DFT results

HISS+SOC predicts that Cu2GaZr [Fm-3m] has a mean density of states in a window of roughly ±0.2 eV centred on E_F of 0.222 states/eV per atom and an avg. Fermi velocity v_F of 9.899 10⁵ m/s.
PBEsol gives In3Zn2 [P-3m1] a frequency of the lowest Γ-point optical mode (negative values denote imaginary frequencies) of 59.51 cm⁻¹.
HSE06 gives CuO2Rb [Cmcm] a computed lowest direct bandgap of 3.384 eV.
r²SCAN gives As3GaIn4Sb2 [R3m] (+1.5% biaxial strain parallel to (11-20)) a frequency of the lowest Γ-point optical mode (negative values denote imaginary frequencies) of 28.08 cm⁻¹.
MACE-MPA-0 (machine-learned potential) gives Sc2Rh3Ge [R-3m] a frequency of the lowest Γ-point optical mode (negative values denote imaginary frequencies) of 45.78 cm⁻¹.
HSE06 gives AgCdO4P [I-4] (in the NaCdPO4 lattice) a computed lowest direct bandgap of 3.615 eV.
EAM (force field) predicts that Pd3W [I4/mmm] (uniaxial [110] strain of +1%) (remark: without LO-TO splitting) has a highest optical phonon frequency at Γ of 195 cm⁻¹.
HSE06 predicts that Co2Ni3Ag [P4/mmm] (-1.5% biaxial strain in the (001) plane) has a cell volume per atom of 13 Å³ per atom.
r2SCAN+rVV10 predicts that BN [P-6m2] (uniaxial [1-100] strain of -1.5%) (remark: without LO-TO splitting) has a highest optical phonon frequency at Γ of 1419 cm⁻¹. Experimentally, unstrained BN (hexagonal layered (h-BN), P63/mmc) has a highest zone-centre phonon of 1365 cm⁻¹ (powder, Raman spectroscopy).
PBEsol gives AuSiY [P63mc] a crystal density of 8.714 g/cm^3, a mean nearest-neighbour distance of 2.653 Å, a length of lattice vector a of 4.256 Å, a unit-cell edge length c of 7.628 Å and an average Y-site bond length (12 nearest neighbors) of 3.112 Å. Experiment gives it a = 4.288 Å (single crystal, single-crystal diffractometry).
PBEsol predicts that Ca2Cs4S3Te [Cm] has an electron effective mass m* of 0.32 m0.
TM predicts that Mg4STe2Se [Pm] has a ΔE_f of -1.1 eV atom⁻¹.
r²SCAN gives Hf2GaN [P63/mmc] a length of lattice vector a of 3.204 Å, a unit-cell edge length c of 13.84 Å, a crystal density of 11.90 g/cm^3 and a mean nearest-neighbour distance of 2.398 Å.
r²SCAN gives Ca4Po3Te [Pm-3m] a crystal density of 5.533 g/cm^3, a mean nearest-neighbour distance of 3.250 Å, a length of lattice vector a of 6.500 Å, a mean bond length at the Po site for 6-fold coordination of 3.250 Å and a mean bond length at the Te site for 6-fold coordination of 3.250 Å.
PET-OMAD-S (machine-learned potential) predicts that Br2Ca3N2Sr [Pm] has a bulk modulus K of 55 GPa.
rigid-ion Morse (force field) gives Ge2MgO6Zn [R3] a Debye temperature Θ_D from the average sound velocity of 621.4 K.
HSE06 gives MgSe3TeZn3 [P3m1] a computed lowest direct bandgap of 1.572 eV.
rVV10 predicts that AsHg2I2 [P-1] (at a pressure of 6 GPa) has a cell volume per atom of 29 Å³ per atom.
PBEsol+DMFT gives AgBa3Cu2O6 [C2/m] a largest persistent d-electron local moment in the paramagnet of 0.043 Bohr magnetons, an instantaneous d-shell moment (maximum over sites) of 0.528 Bohr magnetons and a quasiparticle mass renormalization of 1.032.
r²SCAN gives BaO8Si2Sr2Zn [P-3m1] an electron effective mass m* of 0.40 m0.
r²SCAN predicts that W [Pm-3n] (-1.2% biaxial strain in the (110) plane) has a mean density of states in a window of roughly ±0.2 eV centred on E_F of 0.286 states/eV per atom, an elastic strain energy of 7.848 meV atom⁻¹ and an average in-plane stress (σ_xx + σ_yy)/2 (tensile > 0) of -6.568 GPa.
r²SCAN predicts that Al3NiRh2 [P-3m1] has a ΔE_f of -1.0 eV atom⁻¹.
Vashishta (force field) gives zinc-blende InP [F-43m] (+1% biaxial strain in the (110) plane) a cell volume per atom of 26 Å³ per atom. In the lab, unstrained InP (F-43m) shows a volume of 25.41 Å³/atom (diffraction).
AM05 gives Ga2VZn [P4/mmm] a mean density of states in a window of roughly ±0.2 eV centred on E_F of 0.833 states/eV per atom, an avg. Fermi velocity v_F of 2.790 10⁵ m/s, an electron spin polarization in an energy window around E_F of 36.17 % and a maximum site-projected spin moment of 0.387 Bohr magnetons.
r²SCAN predicts that MoNi2Al [P4/mmm] (+1.5% shear strain between [110] and [001]) (remark: without LO-TO splitting) has a highest optical phonon frequency at Γ of 338 cm⁻¹.
LDA predicts that Al2In2Sb5Tl [Imm2] has a ΔE_f of 0.0 eV atom⁻¹.
PBEsol predicts that Al3AsPSb [P3m1] has a frequency of the lowest Γ-point optical mode (negative values denote imaginary frequencies) of 53.06 cm⁻¹, a directionally averaged lattice thermal conductivity κ_L at 300 K of 26.57 W/mK, a lattice thermal conductivity perpendicular to the c axis at 300 K of 30.84 W/mK, a lattice contribution to the c-axis thermal conductivity at 300 K of 18.04 W/mK and an isotopically pure lattice thermal conductivity κ_pure at 300 K, averaged over x, y and z of 26.81 W/mK.
MACE-MPA-0 (machine-learned potential) gives Cu2PdSr [R-3m] a ΔE_f of -0.2 eV atom⁻¹.
LDA predicts that CrIrRu5Ti [Amm2] has a mean density of states in a window of roughly ±0.4 eV centred on E_F of 1.051 states/eV per atom.
r2SCAN+D3(BJ) predicts that O18Se5Te3 [R3] has a ΔE_f of -0.7 eV atom⁻¹.
HSE06 predicts that EuMn2Bi2 [P-3m1] (remark: not the ground state) has a computed band-gap energy of 0.0 eV.
HSE06 gives half-Heusler BiFeNb [F-43m] a computed band-gap energy of 1.4 eV.